[LDA] lutetium yttrium aluminum oxide Lu2YAl3O9 (Cmmm): theoretical band gap = 2.89 eV
[PBE] Hf3TiO8 (P2/m), +1% biaxial strain in the (100) plane: longest distance from Ti to its first shell of neighbours = 2.041 Å, strain normal to the (100) plane = -1.200 %
[PBE] potassium yttrium sulfide KYS2 (R-3m), at the lattice parameters of KBiS2: bulk modulus = 33 GPa
[PET-MAD-S 1.6 (machine-learned potential)] hexagonal close-packed Li, under uniaxial strain of +2% in the [11-20] direction, other dimensions fixed: lowest optical phonon at the zone centre (negative if imaginary) = 128.7 cm⁻¹
[PBE] O9 S1 Te2 (Cmmm), at 8 GPa: lattice constant a = 6.961 Å, lattice constant b = 11.77 Å, lattice constant c = 3.722 Å, density = 4.697 g/cm³, mean distance to the nearest neighbour = 1.772 Å, shortest distance from Te to its first shell of neighbours = 1.861 Å
[AM05] orthorhombic CdP2: mean electron effective mass = 0.52 m_e
[MACE-MPA-0 (machine-learned potential)] C2 Ge1 Si1 (P3m1): elastic constant C44 = 101.4 GPa
[PBEsol] Sb2 Se1 Te2, free-standing 2D crystal, strained -1% along both in-plane axes (remark: doubtful): electron affinity = 4.49 eV
[LDA] 1T-FeCl2 (P-3m1), -3% biaxial strain in the (0001) plane: theoretical band gap = 0.00 eV
[PW91+SOC] C1 Ge3 Si3 Sn1 (Amm2), uniaxial strain ε = +1% along [010]: density of states within about 0.2 eV of the Fermi level = 0.242 states/eV per atom
[PET-MAD-S 1.6+D3(BJ) (machine-learned potential)] spinel Sn3N4 (Fd-3m): bulk modulus = 191 GPa; vs experiment: bulk modulus 158 GPa (powder, high-pressure X-ray diffraction in argon)
[PBE+D3(BJ)] Se1 Te1 W1 (P-6m2), (0001) in-plane biaxial strain of +3%, no out-of-plane cell relaxation: mean distance to the nearest neighbour = 2.653 Å, shortest distance from W to its first shell of neighbours = 2.582 Å, longest distance from W to its first shell of neighbours = 2.724 Å